crystal; symmetry; system; method; remark; result; observed
SnSi3Ge4; P-43m; -; revPBE; doubtful: it includes the strain energy of another functional's geometry; formation energy per atom 0.1 eV/atom; -
As1 Ga1 In1 P1; #156; Pb_In, site fraction 1/9; DFT-PBEsol; -; "a-axis lattice constant 4.092 Å; cell length c 6.725 Å; mean distance between the dopant and its 4 nearest neighbours 2.677 Å; relative variation of the volume per atom 1.518 %"; -
HfTi; C2/m; -; PET-OMat-S (machine-learned potential); -; mixing energy relative to Hf and Ti in the P63/mmc structure 37.03 meV/atom; -
aluminum vanadate (AlVO4); #119; (100) surface plane, 5.5-Å-thick slab; DFT-PBE; -; "average nearest-neighbor distance ⟨dNN⟩ 1.773 Å; distance between the top and bottom atomic planes of the slab 5.394 Å; smallest interatomic separation 1.602 Å"; -
face-centered cubic zirconium; -; -; DFT-PBEsol; -; "a-axis lattice constant 4.464 Å; volumetric mass density 6.811 g/cc; average nearest-neighbor distance ⟨dNN⟩ 3.157 Å; smallest interatomic separation 3.157 Å"; Zr (P63/mmc): density 6500 kg/m³ (343 K)
Au2 Ge2 Mg1 Ti1; #160; -; PBE0; -; "calculated largest eigenvalue gap in the neighborhood of the Fermi level 1.123 eV; calculated energy separation between the highest filled and lowest empty states 1.123 eV"; -
As4 In6 P1 Sb1; #6; neutral V_In (next to 2 As and 2 P), 24-atom host supercell; SCAN; -; calculated energy separation between the highest filled and lowest empty states 0.000 eV; -
Ge1 Sb2 Se2 Te2; #160; neutral V_Te (next to 6 Sb), 28-atom supercell, referenced to the pure elements; MACE-MPA-0 (machine-learned potential); doubtful: it includes the strain energy of another functional's geometry; defect formation energy 1.3 eV; -
CoNi2Al2; Imm2; (010) surface, 7.0 Å film; DFT-PBE; -; calculated electronic band gap 0.0 eV; -
Al5 As5 In1 P1; #6; -; SCAN; doubtful: it includes the strain energy of another functional's geometry; ΔE_mix vs. Pm In6PAs5 and Pm Al6PAs5 11.93 meV/atom; -
HgZn3Se4; Cm; -; DFT-r2SCAN; -; "a-axis lattice constant 15.20 Å; lattice parameter b 4.076 Å; cell length c 7.093 Å; volumetric mass density 6.074 g/cc; average nearest-neighbor distance ⟨dNN⟩ 2.480 Å; conventional-cell β 117.5 degrees"; -
MgHg2Zn3O6; C2; (100) surface, 5.1 Å film; DFT-PBEsol; -; "average nearest-neighbor distance ⟨dNN⟩ 1.907 Å; distance between the top and bottom atomic planes of the slab 3.586 Å; smallest interatomic separation 1.867 Å"; -
Pd3 Pt2 Si8 Ti3; #6; neutral V_Si (next to 3 Pd, 2 Pt, 5 Si and 3 Ti), 32-atom supercell, referenced to the pure elements; PET-MAD-S 1.6 (machine-learned potential); -; defect formation energy 0.6 eV; -
Al2 As5 B3; #8; C_As (site 4 of 5), site fraction 1/15; DFT-PBEsol; -; calculated energy separation between the highest filled and lowest empty states 0.000 eV; -
Ir1 Si2 Ta1; #31; (100) surface plane, 6.2-Å-thick slab; DFT (LDA); -; work function Φ 4.9 eV; -
Cl6 Sc1 Y1; #146; two-dimensional crystal, thickness of 2 layers; DFT-PBE; -; calculated electronic band gap 4.0 eV; -
C1b MnCoSb; -; -; DFT-PBE; doubtful: the average over energy may be far from the value at the Fermi level itself, and can even change the other way; spin polarisation near the Fermi level 67.18 %; -
N5 Sc3 Y2; #71; (010) surface plane, 9.3-Å-thick slab; optB88-vdW; -; calculated Eg^dir 0.176 eV; -
B2 ZrRu; #221; -; PET-OMat-S (machine-learned potential); -; cell volume per atom 17 Å³ per atom; volume 17.21 Å³/atom (diffraction)
Cd2 Ge1 Li4 S8 Sn1; #6; -; DFT-PBEsol; -; "polycrystalline P-wave velocity 4.249 km s⁻¹; transverse acoustic velocity vT in polycrystalline form 2.144 km s⁻¹; θD from elastic constants 256.9 K"; -
Cd1 Li2 P2 Zn1; #160; -; PBE0@PBE; -; calculated electronic band gap 2.3 eV; -
Nb1 Si4 Ti1; #38; neutral Ti_Nb, 30-atom host supercell; LAK; -; electronic density of states near the Fermi level (within about 0.4 eV) 0.349 states/eV per atom; -
Zn5S3Se2; R3m; (11-20) surface, 7.7 Å film; DFT (LDA); doubtful: it includes the strain energy of another functional's geometry; E_surf 0.5 J/m2; -
Au1 Co1 In2; #65; -; DFT-r2SCAN; -; "electronic density of states near the Fermi level (within about 0.4 eV) 0.402 states/eV per atom; spin polarisation near the Fermi level -27.94 %"; -
zircon-type BNbO4; -; -; DFT-PBEsol; -; cell volume per atom 9 Å³ per atom; volume 8.81 Å³/atom (diffraction)
4H-tin disulfide; #186; -; RPBE+D3; -; calculated electronic band gap 1.2 eV; band gap 2.22 eV (4-layer polytype, optical absorption)
GeSi2N4; P21/m; neutral Ge vacancy, 28-atom cell; DFT-PBE; -; "average outward relaxation of the first-neighbor shell around the defect 0.095 Å; largest host-atom relaxation distance 0.147 Å"; -
C1 N4 Ti5; #12; neutral C_N (site 2 of 2), 30-atom supercell, referenced to the pure elements; DFT-PBEsol; -; defect formation energy 1.9 eV; -
bulk Janus 3R-MoSSe; -; two-dimensional crystal, thickness of 3 layers; HSE06@PBE; doubtful; conduction band minimum below the vacuum level 5.3 eV; -
scheelite-type LuVO4; I41/a; -; PET-MAD-S 1.6 (machine-learned potential); -; cell volume per atom 11 Å³ per atom; LuVO4 (I41/amd): volume 12.80 Å³/atom (298 K, diffraction)
S4 Sn1 Zr1; #10; two-dimensional crystal, thickness of 2 layers; PBE+D3(BJ); -; "average nearest-neighbor distance ⟨dNN⟩ 2.554 Å; vertical height h between the lowest and highest atoms 8.747 Å; average layer spacing d_avg 5.793 Å"; -
hafnium ditelluride (HfTe2); #164; Cl_Te, site fraction 1/18; PET-OMat-S (machine-learned potential); doubtful: it includes the strain energy of another functional's geometry; ΔE_sub -1.3 eV; -